Task: estimate the PET-OMAD-S (machine-learned potential) result for BaSnN2 (I-42d).
Answer: elastic constant C44 36.99 GPa, Poisson's ratio (Hill average) 0.342, longitudinal speed of sound in a polycrystal 4.350 km/s, transverse speed of sound in a polycrystal 2.131 km/s and elastic Debye temperature 270.4 K

Q: What does rev-vdW-DF2 give for rhombohedral Mn (R-3m) (15 GPa)?
A: The calculated band gap is 0.0 eV.
Experiment gives Mn (phase not stated) at ambient pressure a band gap of 0 eV (a metal, no gap).

Q: What does PET-MAD-S 1.6 (machine-learned potential) give for tetragonal Al2 Pt1 Ru3 Ti2 (I-4m2)?
A: The elastic constant C44 is 101.5 GPa, the Poisson's ratio (Hill average) is 0.261, the longitudinal speed of sound in a polycrystal is 5.989 km/s, the transverse speed of sound in a polycrystal is 3.406 km/s and the elastic Debye temperature is 467.3 K.

Task: estimate the WC result for Ga2AlN3 (P3m1) (+3% uniaxial strain along [0001]).
Answer: calculated smallest direct gap 2.085 eV
When Ga2AlN3 (alloy, P63mc) is measured, the band gap is 4.09 eV (film, photoluminescence peak).